Simulation summary

Q: What does TPSS give for PtIn₄ (Im3̄m)?
A: The volume is 25.5 Å³ per atom.

Task: estimate the PET-MAD-S 1.6 (machine-learned potential) result for IrIn₂ (Fddd) (-3% (001) biaxial strain).
Answer: volume 19.3 Å³ per atom

Q: What does DFT-PBEsol give for chalcopyrite CdSiAs₂ (+1% axial strain in the [001] direction)?
A: The volume is 23.8 Å³ per atom.

Task: estimate the hybrid DFT (HSE06) result for YScZr₆Cu₄ (I4mm).
Answer: volume 20.1 Å³ per atom

Q: What does DFT (r2SCAN) give for CsRbCa₂Sb₂ (P4mm)?
A: The volume is 42.7 Å³ per atom.

Q: What does DFT (r2SCAN) give for Ca2Fe2Pb2C (C2/m)?
A: The volume is 20.4 Å³ per atom.

Q: What does MACE-MPA-0 (machine-learned potential) give for Hf₂WCr₂Mo (C2/m)?
A: The volume is 16.6 Å³ per atom.

Q: What does r2SCAN+rVV10 give for CuP₂MoSe₆ (C2)?
A: The volume is 22.8 Å³ per atom.

Task: estimate the r2SCAN+D3(BJ) result for C5H3BrN2Se2 (P1) (at 4 GPa).
Answer: volume 12.4 Å³ per atom

Task: estimate the DFT (r2SCAN) result for ScPdGa (Pnma).
Answer: volume 17.3 Å³ per atom

Task: estimate the DFT (r2SCAN) result for SrLa₂Pd₉ (R3̄m).
Answer: volume 19.3 Å³ per atom

Q: What does DFT-PBEsol give for ZnN6 (C2) (at 4 GPa)?
A: The volume is 11.9 Å³ per atom.

Task: estimate the DFT-PBEsol result for Heusler FeCo₂Ge (-1% (110) biaxial strain).
Answer: volume 11.2 Å³ per atom

Task: estimate the rVV10 result for CHP₅O₃ (Cc).
Answer: volume 14.8 Å³ per atom

Q: What does MACE-MPA-0 (machine-learned potential) give for HfMoZr4N6 (Pm) (-1.2% uniaxial strain along [001])?
A: The volume is 11.8 Å³ per atom.

Q: What does r2SCAN+D3(BJ) give for C₃H₃N₇O₃ (P1̄) (-0.8% (100) biaxial strain)?
A: The volume is 10.5 Å³ per atom.
In experiments on unstrained C3H3N7O3 (P-1), the volume is 10.86 Å³/atom (150 K, diffraction).

Q: What does DFT-PBEsol give for Li₂Se (Pn3̄m) (remark: doubtful)?
A: The volume is 27.4 Å³ per atom.
In the lab, Li2Se (Fm-3m) shows a volume of 18.05 Å³/atom (diffraction).

Task: estimate the MACE-MPA-0 (machine-learned potential) result for SrCaPdNiAs4 (P1) (+0.5% uniaxial strain along [100]).
Answer: volume 20.7 Å³ per atom

Q: What does SG4 give for Fr₂ZnCdAs₂ (P6̄m2)?
A: The volume is 32.9 Å³ per atom.

Task: estimate the PET-MAD-S 1.6 (machine-learned potential) result for ScCo2C (P6222) (at 10 GPa).
Answer: volume 10.7 Å³ per atom

Q: What does DFT-PBEsol give for LiTaO₂ (P6₃/mmc)?
A: The volume is 9.4 Å³ per atom.

Q: What does DFT (r2SCAN) give for Cs2TiWN4 (I-4)?
A: The volume is 20.2 Å³ per atom.

Q: What does HSE12s give for Hf₂W₃Ni (C2) (under 8 GPa pressure)?
A: The volume is 16.4 Å³ per atom.

Q: What does DFT (r2SCAN) give for CdZn3Se3Te (R3m)?
A: The volume is 25.6 Å³ per atom.